{"formula": "wurtzite silicon carbide", "xc": "SevenNet-l3i5 (machine-learned potential)", "atomic volume [Å³ per atom]": 11, "lab value": "volume 10.34 Å³/atom (diffraction)"}
{"formula": "CuZnSn4O10", "sg": "Amm2", "xc": "PBEsol+U", "remark": "doubtful", "orientationally averaged effective hole mass (harmonic average) [m0]": 1.245}
{"formula": "MnO3SSc2", "sg": "P-6m2", "xc": "PBEsol", "ΔHf [eV atom⁻¹]": -2.4}
{"formula": "hafnium iridium silicide HfIrSi", "sg": "P-62m", "xc": "PBEsol", "c33 [GPa]": 360.5, "c44 [GPa]": 113.4, "Poisson's ratio νH in the Hill approximation": 0.282, "longitudinal sound velocity vl (polycrystalline) [km s⁻¹]": 5.231, "transverse wave speed cT in a polycrystalline solid [km s⁻¹]": 2.883, "Debye temperature (elastic) [K]": 384.1, "lab value": "HfIrSi (orthorhombic Co2Si-type, Pnma): Debye temperature 323 K (ceramic, calorimetric, low-temperature heat capacity)"}